Simulation summary

According to PET-OMAD-S (machine-learned potential), SiGe (P3m1) (+1.6% biaxial strain in the (0001) plane, other dimensions held) (remark: without LO-TO splitting) has a top zone-centre optical mode of 456 cm-1. When Si0.5Ge0.5 (diamond-type random alloy, Fd-3m) is measured, the highest zone-centre phonon is 490 cm⁻¹ (film, 300 K, Raman scattering).
At the PBE+D3(BJ) level, ordered MoSe1.5Te0.5 (P3m1, trigonal) (remark: without LO-TO splitting) shows a top zone-centre optical mode of 343 cm-1.
At the GGA-PBEsol level, Mg2HgSeTe2 (I-4m2, tetragonal) (remark: without LO-TO splitting) shows a top zone-centre optical mode of 273 cm-1.
According to MACE-MPA-0 (machine-learned potential), ordered Mg0.5Zn0.5In2O4 (F-43m, cubic) (remark: without LO-TO splitting) has a top zone-centre optical mode of 562 cm-1.
According to GGA-PBEsol, LiPtGa2 (Fm-3m, cubic) (remark: without LO-TO splitting) has a top zone-centre optical mode of 369 cm-1.
At the optB88-vdW level, ordered CdSe0.5Te0.5 (P-4m2, tetragonal) (+3% isotropic strain within the (001) plane) (remark: without LO-TO splitting) shows a top zone-centre optical mode of 156 cm-1.
At the GGA-PBEsol level, β-tin Si (+2.4% [110] uniaxial strain, lateral dimensions fixed) (remark: without LO-TO splitting) shows a top zone-centre optical mode of 320 cm-1. As measured, unstrained Si (diamond cubic, Fd-3m) has a highest zone-centre phonon of 520 cm⁻¹ (single crystal, micro-Raman).
At the GGA-PBE level, TaSiC2 (R3m, rhombohedral) (remark: without LO-TO splitting) shows a top zone-centre optical mode of 708 cm-1.
According to MACE-MPA-0 (machine-learned potential), Ca2CuBiO4 (P4/mmm, tetragonal) (remark: without LO-TO splitting) has a top zone-centre optical mode of 517 cm-1.
At the r²SCAN level, δ-TiH2 ([111] axis strained uniaxially by -1.2%) (remark: without LO-TO splitting) shows a top zone-centre optical mode of 1358 cm-1.
At the LDA level, ordered W0.5Mo0.5S2 (P-6m2, hexagonal) (at a pressure of 0.5 GPa) (remark: without LO-TO splitting) shows a top zone-centre optical mode of 474 cm-1.
According to PET-MAD-S 1.6 (machine-learned potential), RbAgI2 (P-3m1, trigonal) (at a pressure of 2 GPa) (remark: without LO-TO splitting) has a top zone-centre optical mode of 118 cm-1.